Simulation summary

With PBEsol, we obtain for In3GaP2Sb2 in #38 a volume of 28.4 Å³ per atom.
With vdW-DF-C09, we obtain for LiBi in #194 (remark: doubtful) a density of states within about 0.2 eV of the Fermi level of 0.395 states/eV per atom.
In the lab, Na2O (Fm-3m) shows a density of 2.36 g/cm³. With r2SCAN, we obtain for Na2O in #164 a density of 1.857 g/cm³, a mean distance to the nearest neighbour of 2.284 Å, a lattice constant a of 3.648 Å and a shortest distance from Na to another atom of 2.284 Å.
Calculations on Tl2CaPbBr6 in #225 with PET-OMAD-S (machine-learned potential) yield a lowest optical phonon at the zone centre (negative if imaginary) of -52.30 cm⁻¹.
Calculations on SnCd5S2Se4 in #12 with PBEsol yield a volume of 22.1 Å³ per atom.
With PBEsol, we obtain for KTlAu2I4 in I222 (-2.4% biaxial strain in the (010) plane) a calculated smallest direct gap of 2.280 eV.
With r2SCAN, we obtain for In2Bi2Se5 in #164 a calculated band gap of 0.00 eV.
Experimentally, Ca3GeO (Pm-3m) has a volume of 21.14 Å³/atom (diffraction). Calculations on Ca3GeO in Imma with HSE06 yield a volume of 21.0 Å³ per atom.
With PBEsol, we obtain for Ca2SnO4 in #139 a formation energy of -2.43 eV per atom.
Calculations on InB3SbAs3 in #1 with PET-OMat-S (machine-learned potential) (remark: without LO-TO splitting) yield a highest zone-center phonon frequency of 621 cm⁻¹.
With HSE06, we obtain for Cu2HgSnTe4 in #121 (+3% (100) biaxial strain) a calculated band gap of 0.17 eV.
With SevenNet-0 (machine-learned potential), we obtain for Y4Co2Sn5 in C2/m (-0.5% biaxial strain in the (010) plane) a volume of 23.6 Å³ per atom.
With PBEsol, we obtain for KCoO2 in R-3m a bulk modulus of 145 GPa.
With PBEsol, we obtain for Nb7Sn in #139 a formation energy of -0.05 eV per atom.
With PBEsol, we obtain for Ba2Zr2N5 in #123 (using the Ba2Zr2O5 cell parameters) a bulk modulus of 141 GPa.
With PBEsol, we obtain for Cs2UO2Br4 in #12 a calculated smallest direct gap of 1.858 eV.
Calculations on InAl4N2P3 in #160 ((0001) biaxial strain, ε∥ = +2%, ε⊥ = 0) with HSE06 yield a calculated band gap of 0.63 eV.
With optB88-vdW, we obtain for GaBPAs in #160 a transverse speed of sound in a polycrystal of 3.946 km/s and an elastic Debye temperature of 496.8 K.
With PET-MAD-S 1.6 (machine-learned potential), we obtain for CaAg2PbSSe3 in #1 (under an applied pressure of 0.5 GPa) a volume of 25.4 Å³ per atom.
With r2SCAN, we obtain for Pd8AgGe2 in #12 a density of states within about 0.4 eV of the Fermi level of 0.426 states/eV per atom.
With r2SCAN, we obtain for In4B3As7 in #160 a density of states within about 0.4 eV of the Fermi level of 0.064 states/eV per atom.
Calculations on LiCu2TaSeS3 in #5 with TM yield a calculated band gap of 1.80 eV.
Calculations on Hf2Ti2Al3 in #191 (+3% uniaxial strain parallel to [1-100]) with WC yield a density of states within about 0.2 eV of the Fermi level of 0.516 states/eV per atom.
With MACE-MPA-0 (machine-learned potential), we obtain for Ta4CrMo in #38 a formation energy of -0.06 eV per atom.